Simulation summary

Sr2ZrPbO6 [P21/c, #14] by r²SCAN → mass per unit volume 6.606 g/cm3, mean nearest-neighbour distance 2.187 Å, lattice parameter along the a axis 5.837 Å, unit-cell parameter b 5.919 Å, unit cell dimension c 10.14 Å, β (conventional cell) 125.1 °
K2BaIrO4 [I-4m2, #119], biaxial ε_∥ = -2%, (001) plane by HSE06 → calculated band-gap energy 2.25 eV
CoPt2Pd [P4/mmm, #123] by PET-OMat-S (machine-learned potential) → incompressibility 191 GPa
Cs2KYBr6 [Fm-3m, #225], biaxial ε_∥ = +1.2%, (001) plane by r²SCAN-L (remark: doubtful) → directional harmonic mean hole mass ⟨1/m_h*⟩⁻¹ 2.126 m₀
EuAuTeF [P4/nmm, #129] by PBEsol → average DOS within approximately ±0.2 eV of the Fermi level 1.816 states/eV per atom, electron spin polarization in an energy window around E_F 98.95 %, G_H 13.60 GPa, modulus of elasticity (Hill average) 38.02 GPa, C11 96.55 GPa, C12 51.38 GPa
Ta4V5 [P-3m1, #164] by SevenNet-0 (machine-learned potential) → incompressibility 200 GPa
VSn4Te10 [P-3m1], -3% uniaxial strain along [11-20], other dimensions held by r²SCAN+D3(BJ) (remark: doubtful: it relaxed to a cell whose proportions differ from the given one's by over 8%) → average DOS within approximately ±0.4 eV of the Fermi level 0.459 states/eV per atom, electron spin polarization in an energy window around E_F 20.75 %, maximum local spin moment 1.964 μ_B, strain energy E_s 3.266 meV atom⁻¹, uniaxial stress (+ tensile, − compressive) -1.990 GPa
titanium dioxide(H) by PET-MAD-S 1.6 (machine-learned potential) → cell volume per atom 12.8 A^3/atom [experiment: TiO2 (P42/mnm): volume = 10.41 Å³/atom (diffraction)]
CsOsBr6 [R-3m], at 4 GPa by HSE06 → maximum local spin moment 2.131 μ_B
NaIn3Sb2Te2 [P-4m2, #115] by PET-MAD-S 1.6 (machine-learned potential) → G_H 6.06 GPa, modulus of elasticity (Hill average) 17.09 GPa, C11 57.56 GPa, C12 13.27 GPa, C13 24.08 GPa, C33 43.87 GPa
Pb2SnTi3O9 [P4/mmm, #123] by r²SCAN → cell volume per atom 12.2 A^3/atom
BaPdSiGe2 [I4mm, #107], +2.25% (001) biaxial strain, out-of-plane dimension fixed by v2-sregTM → average DOS within approximately ±0.2 eV of the Fermi level 0.411 states/eV per atom
In6WO12 [R-3, #148] by r²SCAN → cell volume per atom 12.4 A^3/atom [experiment: volume = 12.19 Å³/atom (diffraction)]
MnCo5Tl6 [Cmmm, #65] by r²SCAN (remark: doubtful) → cell volume per atom 17.7 A^3/atom
PbHgS2 [I-42d, #122] by r²SCAN → cell volume per atom 27.0 A^3/atom
CdSnSSe [Pmm2, #25] by r²SCAN → average DOS within approximately ±0.2 eV of the Fermi level 0.189 states/eV per atom
La6As3PSe2 [C2/m] by AM05 → average DOS within approximately ±0.4 eV of the Fermi level 0.336 states/eV per atom
rubidium tribromide (RbBr3) [R-3m, #166], constrained to the KBr3 lattice by r²SCAN0 → calculated band-gap energy 4.19 eV
C2H6N4Se2 [P21/c], at 1.5 GPa by BEEF-vdW → m_e* 3.21 m₀
AgPdAu2In [P3m1, #156], constrained to the CoPdAu2In lattice by PBEsol → mean nearest-neighbour distance 2.640 Å, mean distance between the silver site and the 6 closest atoms 2.603 Å
CrRh2 [Cm, #8] by MACE-MPA-0 (machine-learned potential) → incompressibility 206 GPa
CdInGaGeN4 [I-4], -2% uniaxial strain along [100] by MACE-MPA-0 (machine-learned potential) → cell volume per atom 13.6 A^3/atom
Hg2SeTe [Cm] by r²SCAN → cell volume per atom 32.5 A^3/atom
carbon dioxide (CO2) [P42/mnm, #136], external pressure of 1 GPa by PET-MAD-S 1.6+D3(BJ) (machine-learned potential) (remark: without LO-TO splitting) → highest Γ-point phonon frequency 2284 1/cm [experiment: CO2 (alpha-CO2 (cubic), Pa-3): highest zone-centre phonon = 2344 cm⁻¹ (film, 65 K, infrared transmission spectroscopy)]
ordered Al0.5In0.5S [R-3m, #166], constrained to the ScInS2 lattice by PBEsol → G_H 21.06 GPa, modulus of elasticity (Hill average) 54.52 GPa, C11 77.55 GPa, C12 26.98 GPa, C13 26.03 GPa, C33 85.60 GPa
C5H3At2N [Fmm2, #42], constrained to the C5H3I2N lattice by HSE06+D3(BJ) → calculated direct band gap 3.852 eV
PtRuGeSi [Pm, #6] by PBEsol → ΔE_f -0.57 eV atom⁻¹
Co5Al6 [Immm, #71] by r²SCAN → Debye temperature (elastic) 648.1 K
GeAs2S2Te2 [Pmm2, #25], external pressure of 0.5 GPa by HSE06 → cell volume per atom 24.9 A^3/atom
SrVF6 [R-3m] by BLYP (remark: doubtful: it includes the strain energy of another functional's geometry) → ΔE_f -3.46 eV atom⁻¹
CaBNO5 [P3121] by r²SCAN → m_e* 1.55 m₀
Y4Sb3S [Pmm2], +1.5% biaxial strain in the (100) plane by rMGGAC → average DOS within approximately ±0.2 eV of the Fermi level 0.355 states/eV per atom